At the optB86b-vdW level, MoTiGe2Si2 (C2) (remark: doubtful: it includes the strain energy of another functional's geometry) shows an enthalpy of formation of -0.4 eV/atom. At the PET-OMat-S (machine-learned potential) level, a sheet of In3GaSe3S shows an enthalpy of formation of -0.5 eV/atom. At the SevenNet-0+D3(BJ) (machine-learned potential) level, tetragonal ZrO2 shows an enthalpy of formation of -3.4 eV/atom. Experiment gives ZrO2 (monoclinic, P21/c) a formation enthalpy of -261.5 kcal/mol (298 K). At the DFT-PBEsol level, orthorhombic PtSi (Pnma) shows an enthalpy of formation of -0.7 eV/atom. Experiment gives it a formation enthalpy of -120 kJ/mol (298.15 K). According to MACE-MPA-0 (machine-learned potential), ordered Ta0.25Nb0.75O2 (Pmmm) has an enthalpy of formation of -2.6 eV/atom. At the DFT-PBE level, Mg5AlIn (C2/m) shows an enthalpy of formation of 0.0 eV/atom. At the DFT-PBE level, Ti5C2N3 (C2/m) shows an enthalpy of formation of -1.4 eV/atom. According to DFT-r2SCAN, PdNa2I2Br4 (I4/mmm) has an enthalpy of formation of -0.9 eV/atom. At the optB86b-vdW level, D019 AlZr3 (remark: doubtful: it includes the strain energy of another functional's geometry) shows an enthalpy of formation of -0.3 eV/atom. At the PET-OMat-S (machine-learned potential) level, BiLiCl4 (C2/m) (remark: doubtful: it includes the strain energy of another functional's geometry) shows an enthalpy of formation of -1.4 eV/atom. At the PBE+D3(BJ) level, tetragonal SiS2 (I-42d) (remark: doubtful: it includes the strain energy of another functional's geometry) shows an enthalpy of formation of -0.7 eV/atom. Experimentally, SiS2 (Ibam) has a formation enthalpy of -250 kJ/mol (298 K, thermochemical tables). According to SevenNet-0+D3(BJ) (machine-learned potential), a two-dimensional crystal of Sb2Se2Te (R3m) (1L) has an enthalpy of formation of -0.2 eV/atom. According to DFT-PBEsol, WTaHf3C5 (Imm2) has an enthalpy of formation of -0.7 eV/atom. At the PBEsol+D3(BJ) level, AlKTe2 (I4/mcm) shows an enthalpy of formation of -0.8 eV/atom. According to WC, CaAl4O7 (C2/c) (remark: doubtful: it includes the strain energy of another functional's geometry) has an enthalpy of formation of -3.1 eV/atom. When it is measured, the formation enthalpy is -3992.8 kJ/mol (298 K). According to PET-MAD-S 1.6 (machine-learned potential), ordered TiV2Ta0.5Nb0.5Si4 (Amm2) (remark: doubtful: it relaxed to a cell whose proportions differ from the given one's by over 8%) has an enthalpy of formation of -0.3 eV/atom.